Computed values

At the HSE06 level, perite (BiPbO2Cl) shows a computed band gap of 3.16 eV. In experiments on it, the optical gap is 2.45 eV (at an unstated temperature, by diffuse reflectance, on a powder).
At the HSE06+D3 level, rock-salt tantalum carbide shows a volume per atom of 10.7 Å3/atom. When it is measured, the volume is 11.04 Å³/atom (diffraction).
According to BEEF-vdW, lead tetraborate (space group Pmn21) has an enthalpy of formation of -2.21 eV per atom. In the lab, PbB4O7 (Pmn21) shows a formation enthalpy of -2858 kJ/mol (298 K).
At the r2SCAN+D4 level, khatyrkite (copper dialuminide) shows an enthalpy of formation of -0.15 eV per atom. As measured, it has a formation enthalpy of -9.75 kcal/mol (298 K).
At the PBE0 level, C15 Rh2Gd shows a magnetization M of 2.33 μ_B/atom. In the lab, Rh2Gd (Fd-3m) shows a net moment of 2.33 μB/atom (roughly, by magnetic measurements).
At the HSEsol level, orthorhombic lead hafnate (space group Pbam) shows an isotropic shear modulus of 81.5 GPa, a Young's modulus (isotropic average) of 205 GPa, an orientation-averaged Poisson's ratio of 0.259, a C11 of 208 GPa, a C12 of 96.1 GPa and a C13 of 66.1 GPa.
At the revPBE+D3 level, NaCl-type calcium telluride shows a computed band gap of 1.45 eV. In the lab, it shows an optical gap of 4.1 eV.
At the revPBE+D3 level, V6BaO11 (space group P63/mmc) shows a C33 of 285 GPa, a C44 of 91.3 GPa and a C66 of 94.6 GPa.
According to OFR2, L12 Cu3Au (space group Pm-3m) has a C33 of 205 GPa, a C44 of 76.0 GPa and a C66 of 76.0 GPa. When it is measured, the C44 is 68 GPa (L1_2, single crystal, 298 K).
According to PBE, MnGeAs2 (space group I-42d) has a unit-cell parameter a of 5.824 angstrom and a cell length c of 11.149 angstrom.
At the r2SCAN+rVV10 level, PbFeO4B (space group Pnma) shows a cohesive energy E_coh of 5.62 eV per atom.
At the QSGW level, elpasolite cesium sodium bismuth chloride (geometry: r2SCAN-rVV10) shows a computed band gap of 6.94 eV. In the lab, it shows an optical gap of 3.42 eV (UV-vis absorption).
At the rev-vdW-DF2 level, chalcopyrite copper aluminum diselenide (space group I-42d) shows a volume per atom of 21.9 Å3/atom. In experiments on it, the volume is 21.54 Å³/atom (diffraction).
At the r2SCAN0 level, lithium triniobate (space group P21/c) shows an ε(0) of 32.8. When it is measured, the static permittivity is 34.
At the HSEsol level, alpha′-V2NaO5 shows a computed lowest direct bandgap of 1.58 eV. Experimentally, it has an optical gap of 0.9 eV (single crystal, 300 K, ellipsometry).
According to LAK, calcium metagermanate perovskite (space group Pnma) has an enthalpy of formation of -2.45 eV per atom. When CaGeO3 (triclinic, P-1) is measured, the formation enthalpy is -1285.3 kJ/mol (298 K).